| Formula | Symmetry | System | Functional | Result | measured |
|---|---|---|---|---|---|
| Ag₃CuIn₈ | C222 | - | PET-MAD-S 1.6 (machine-learned potential) | bulk modulus 59 GPa | - |
| PdNiGe₂ | Pmn2₁ | -0.8% biaxial strain in the (010) plane | DFT (PBE) | longest distance from Ge to its first shell of neighbours 2.927 Å; strain normal to the (010) plane 0.932 % | - |
| FeNiHg4 | P6222 | - | DFT (PBE) | largest spin moment on one atom 2.730 μB | - |
| La₂TiFeO₆ | P4/mmm | - | r2SCAN meta-GGA | net magnetic moment 0.39 μB per atom | - |
| Zr2HfO6 | I4/mmm | - | DFT (PBEsol) | calculated smallest direct gap 3.622 eV | - |
| Na₃Cl₂Br | P6̄m2 | +1.5% biaxial strain in the (0001) plane | r2SCAN meta-GGA | volume 24.0 Å³ per atom | - |
| NiFe | Pm3̄m | - | MACE-MPA-0 (machine-learned potential) | volume 11.7 Å³ per atom | NiFe (P4/mmm): volume 11.49 Å³/atom (diffraction) |
| AgBi₂S₃Br | P2₁/m | -1.2% uniaxial strain along [100] | DFT (PBEsol) | mean electron effective mass 0.32 electron masses | - |
| B₄NPAs₂ | Pmm2 | - | PBE+D3(BJ) | volume 14.8 Å³ per atom | - |
| CuPt-ordered InGaSb2 | R3m | at 2 GPa | WC | calculated band gap 0.00 eV | Ga0.5In0.5Sb (alloy, F-43m) at ambient pressure: band gap 0.34 eV |
| SrYCoO₄ | Cmcm | Amm2 order with 78% unlike pairs | PW91 | density of states within about 0.4 eV of the Fermi level 0.373 states/eV per atom | - |
| RhCo₃Si₄ | R3 | +2.4% biaxial strain in the (0001) plane | mBJ | calculated band gap 0.00 eV | - |